Computed values

At the PBE level, Pb₆S₃SeTe₂ in C2/m (+0.5% (100) biaxial strain) shows a theoretical band gap of 0.56 eV.
At the PBE level, SnGeSi₂O₈ in P1 shows a theoretical band gap of 2.92 eV.
At the PBE level, Hf₂RuNi in P4/mmm (+2% biaxial strain parallel to (001), zero out-of-plane strain) shows a theoretical band gap of 0.00 eV.
At the HSE06 level, Sn₃CdO₄ in P4mm (using the Sn₃ZnO₄ cell parameters) shows a theoretical band gap of 0.80 eV.
According to HSE06@PBE, a sheet of WMoSe4 (-0.75% uniaxial strain in its plane, at right angles to a shortest lattice vector) has a theoretical band gap of 2.06 eV.
According to rev-vdW-DF2, La₂Zn₁₇ in R3̄m has a theoretical band gap of 0.00 eV.
As measured, Ag2CO3 (P21/m) has a band gap of 2.5 eV (monoclinic). At the WC level, Ag₂CO₃ in P2₁/m shows a theoretical band gap of 0.49 eV.
Measurements on PbS (Fm-3m) at ambient pressure find a band gap of 0.41 eV (bulk). According to AM05, galena (PbS) in Fm-3m (at 3 GPa) has a theoretical band gap of 0.24 eV.
According to HSE06, Cd₆S₃SeTe₂ in P3m1 has a theoretical band gap of 0.88 eV.
At the r2SCAN level, Hf3Ti3N4 in R32 (at 8 GPa) shows a theoretical band gap of 0.00 eV.
According to HSE06@PBE, Sn₂OF₂ in C2/m ([001] axis strained uniaxially by -1.5%) has a theoretical band gap of 3.21 eV.
According to rev-vdW-DF2, SrPbBr4 in P4/nmm (at 8 GPa) has a theoretical band gap of 1.72 eV.
According to rSCAN, Sc₂InAlO₆ in R3 (R3 ordered phase, 23% dissimilar pairs) has a theoretical band gap of 4.51 eV.
According to PBEsol, WS₃ in Pm3̄m (+2.4% biaxial strain parallel to (111), zero out-of-plane strain) has a theoretical band gap of 0.00 eV.
Experimentally, CsHgBr3 (trigonal noncentrosymmetric, P32) has a band gap of 3.0 eV (powder, UV-vis diffuse reflectance). At the r2SCAN level, CsHgBr3 in Pm-3m shows a theoretical band gap of 0.00 eV.
At the HSE06@PBE level, InGaAl2O6 in R3 (-1.6% uniaxial strain along [0001]) shows a theoretical band gap of 4.67 eV.